First-principles data

Compound & Symmetry & Case & Functional & Remark & Result & measured \\
\hline
SrAg2 & Imma & (110) surface, 4.1 Å film & AM05 & - & electronic DOS in a window of about ±0.2 eV centered on the Fermi energy 0.289 states/eV per atom & - \\
monoclinic Hf$_{2}$ZrSe$_{4}$Te$_{2}$ & #12 & freestanding sheet, 1-layer & PBE+D3(BJ) & - & mean distance to the closest neighbouring atom 2.713 Å; thickness t measured between outermost atomic centres 3.645 Å; unit-cell edge length a 3.792 Å; lattice parameter b 19.76 Å & - \\
rhombohedral Sc$_{4}$Y$_{2}$O$_{9}$ & #146 & - & PBE0 & - & theoretical largest eigenvalue gap in the neighborhood of the Fermi level 6.153 eV; theoretical energy gap between occupied and unoccupied states 6.153 eV & - \\
Zn2SSe & R3m & (11-20) surface, 7.8 Å film & PBE & doubtful: it includes the strain energy of another functional's geometry & γ$_{surf}$ 0.32 J/m2 & - \\
rock-salt SrS & Fm-3m & - & PBEsol & - & shear modulus (VRH average) 34.62 GPa; VRH-averaged elastic modulus E 85.37 GPa; c$_{11}$ 123.1 GPa; c$_{12}$ 18.37 GPa; c$_{44}$ 26.09 GPa; VRH Poisson's ratio 0.233 & - \\
trigonal silicon dicarbide & #164 & (11-20) surface, thickness t = 4.4 Å & RPBE & - & theoretical direct band gap 0.187 eV & - \\
orthorhombic KO$_{3}$Cl & #62 & (1 0 0) surface, thickness t = 6.9 Å & PBE & - & γ$_{surf}$ 0.07 J/m2 & - \\
rhombohedral tungsten(IV) sulfide & - & - & PET-OMat-S+D3(BJ) (machine-learned potential) & - & average volume per atom 17.6 Å³/atom & volume 17.74 Å³/atom (diffraction) \\
trigonal In$_{3}$As$_{2}$Sb & #156 & neutral antimony vacancy (VSb), pure-element reservoirs, 24-atom supercell & PET-OMat-S (machine-learned potential) & - & defect formation energy 1.72 eV & - \\
rhombohedral ordered AlP$_{0.8}$As$_{0.2}$ & #160 & selenium incorporated on the arsenic sublattice (SeAs), site fraction 1/4 & PET-OMAD-S (machine-learned potential) & - & ΔE$_{sub}$ -0.71 eV & - \\
orthorhombic Ti$_{2}$Nb$_{2}$Co$_{3}$Ru & #69 & - & WC & doubtful: it includes the strain energy of another functional's geometry & ΔH$_{mix}$ relative to TiNbRu$_{2}$ (P4/mmm) and TiNbCo$_{2}$ (P4/mmm) 5.193 meV/atom & - \\
orthorhombic ordered Mg$_{0.5}$Zn$_{0.5}$O & #65 & - & PBEsol & - & average volume per atom 12.4 Å³/atom & - \\